Calculated properties

Sb4S3Se2Te in No. 156 by HSE06+D3 => calculated direct gap Eg,dir 0.775 eV
iron trigallide in No. 136, ε = +1.5% along [100], all other strain components zero by rSCAN => calculated direct gap Eg,dir 0.893 eV
Al3PAsSb in No. 156 by HSEsol => calculated direct gap Eg,dir 1.217 eV
SnMg2Si2O8 in No. 12, same cell size and shape as Mg2SnGe2O8 by mBJ => calculated direct gap Eg,dir 5.299 eV
Sn6H18F2N2Pd in No. 12 by hybrid DFT (HSE06) => calculated direct gap Eg,dir 3.692 eV
Pb3Cd2S3Se2 in No. 166 by LDA (VWN)+SOC => calculated direct gap Eg,dir 0.534 eV
LaLuAl2O6 in P-3m1 by DD-RSH-CAM => calculated direct gap Eg,dir 6.779 eV
Zn4CdMgO6 in No. 143, (0001) in-plane biaxial strain of +3%, no out-of-plane cell relaxation by GW (G0W0 from r2SCAN) => calculated direct gap Eg,dir 2.357 eV
Pb2HgZn2Te5 in R3m, on the lattice of Cd2HgZn2Te5 by DFT (LDA) (remark: doubtful: the gap is so narrow that the bands may be crossed or inverted) => calculated direct gap Eg,dir 0.881 eV
C6H6B2F2O4 in No. 2 by HSE06+D3 => calculated direct gap Eg,dir 4.128 eV
Na3SeO4F in No. 140 by HSE06@PBE => calculated direct gap Eg,dir 5.817 eV
phosphorus pentachloride in No. 129 by r2SCAN+D3(BJ) => calculated direct gap Eg,dir 1.573 eV
Rb3K3H4F2 in No. 5 by HSE12s => calculated direct gap Eg,dir 4.764 eV, mh* (harmonic average over directions) 1.508 mₑ
hafnium titanate in No. 115, same cell size and shape as HfSnO4 by PBE0 => calculated direct gap Eg,dir 4.536 eV
HfZr3Se12 in Cm, -1.5% uniaxial strain along [010] by HSE06+D3 => calculated direct gap Eg,dir 1.214 eV, strain energy per atom 2.165 meV/atom, σ (uniaxial, tension positive) -1.927 GPa
strontium indate in No. 40, ε_biax = -0.75% in the (001) plane by HSEsol => calculated direct gap Eg,dir 2.675 eV; vs experiment: unstrained SrIn2O4 (orthorhombic, Pnma): band gap = 3.67 eV (powder, diffuse reflectance)
C12H12N2Te2 in No. 2 by DFT (LDA) => calculated direct gap Eg,dir 1.267 eV
fluorite-type germanium dioxide by r2SCAN+D3(BJ) => calculated direct gap Eg,dir 2.114 eV; vs experiment: GeO2 (rutile, P42/mnm): band gap = 4.68 eV (10 K, optical absorption)
titanium nitride bromide in No. 166, ε_biax = +0.75% in the (0001) plane by DFT (LDA) => calculated direct gap Eg,dir 1.088 eV
Nb2AuCuAg4Te8 in No. 119, at a pressure of 1.5 GPa by revPBE0 => calculated direct gap Eg,dir 2.501 eV
orthorhombic barium disilicide, ε_biax = +2.4% in the (100) plane by GW (G0W0 from r2SCAN) => calculated direct gap Eg,dir 1.518 eV; vs experiment: BaSi2 (Pnma): smallest direct gap = 1.39 eV (film, 500 nm, 295 K, direct absorption edge from photocurrent spectrum)
monoclinic benzene (C6H6) in P21/c by DD-PBE0 => calculated direct gap Eg,dir 7.130 eV
Ga3AlAg4Se8 in No. 5 by OFR2 => calculated direct gap Eg,dir 0.692 eV
C16H16N2Te4 in P-1 by DD-RSH-CAM => calculated direct gap Eg,dir 1.855 eV